Calculated properties

GW (G0W0 from PBEsol) gives BiLiO3 (R3c) (at the lattice parameters of LiNbO3) a theoretical minimum direct band gap of 2.149 eV. Experimentally, unstrained BiLiO3 (Pccn) has an optical gap of 1.8 eV (diffuse reflectance). HSE06@PBE predicts that Ta3N5 (Cmcm) (-1.5% uniaxial strain along [100]) has a theoretical minimum direct band gap of 2.696 eV. HSE06+D3(BJ) predicts that P4S9 (P21/c) (uniaxially strained by -2% along [100]) has a theoretical minimum direct band gap of 3.430 eV and a direction-averaged hole mass mh (harmonic mean) of 0.994 m_e. HSE06@PBE predicts that Ag3AsSe3 (R3c) (biaxial ε∥ = +1.5%, (0001) plane) has a theoretical minimum direct band gap of 1.694 eV. r2SCANh gives Sc4C3 (I-43d) (biaxial ε∥ = -2.4%, (110) plane) a theoretical minimum direct band gap of 0.924 eV. HSE06@PBE gives SrCsH3 (Pm-3m) (uniaxially strained by +2% along [001]) a theoretical minimum direct band gap of 3.793 eV. mBJ gives ilmenite SnZnO3 (uniaxial [0001] strain of -3%, laterally clamped) a theoretical minimum direct band gap of 3.452 eV. In the lab, unstrained SnZnO3 (R-3) shows an optical gap of 3.7 eV (at an unstated temperature, by optical absorption). GGA-PBEsol predicts that Cu2InAlS2Se2 (P1) (at 1.5 GPa) has a theoretical minimum direct band gap of 0.600 eV. SCAN0 predicts that SiSe2 (P-3m1) has a theoretical minimum direct band gap of 2.831 eV. HSE12 predicts that C10H6O2 (P-1) (P = 0.5 GPa) has a theoretical minimum direct band gap of 4.066 eV. BEEF-vdW gives SnTe (Pnma) (uniaxially strained by +1% along [010]) a theoretical minimum direct band gap of 0.696 eV. When unstrained SnTe (NaCl type, Fm-3m) is measured, the band gap is 0.18 eV (at L). evGW0@r2SCAN predicts that NaYBaSe3 (Cmcm) has a theoretical minimum direct band gap of 3.163 eV. HSE06+D3(BJ) predicts that C5H5Br5 (P21/c) (P = 8 GPa) has a theoretical minimum direct band gap of 4.577 eV. HSE06 predicts that V2NbTaPbO11 (R3m) (biaxial ε∥ = +2%, (0001) plane) has a theoretical minimum direct band gap of 3.839 eV. r²SCAN predicts that LiSiNO (Pmmn) has a theoretical minimum direct band gap of 4.862 eV. LDA predicts that HfO3 (Cmcm) has a theoretical minimum direct band gap of 3.086 eV. MN12-SX predicts that GeSb4STe6 (P-3m1) (remark: doubtful) has a theoretical minimum direct band gap of 0.534 eV. HSE06 predicts that cubic Na3SbSe4 (I-43m) has a theoretical minimum direct band gap of 1.826 eV. DSH predicts that SnHfS4 (P-3m1) has a theoretical minimum direct band gap of 2.738 eV. HSE06 gives Ga7As6Sb (R3m) (at the lattice parameters of Ga7P6Sb) a theoretical minimum direct band gap of 1.034 eV. LDA gives Li2CN2 (I4/mmm) (biaxial ε∥ = -0.5%, (001) plane) a theoretical minimum direct band gap of 3.450 eV. RS-DDH gives CaK2Se2 (P-3m1) (-0.8% biaxial strain in the (10-10) plane) a theoretical minimum direct band gap of 3.586 eV. GGA-PBEsol gives Al2ScBN4 (P2/m) a theoretical minimum direct band gap of 1.722 eV. r²SCAN gives fluorite TiO2 (Fm-3m) a theoretical minimum direct band gap of 2.227 eV. When TiO2 (anatase, I41/amd) is measured, the smallest direct gap is 3.5 eV.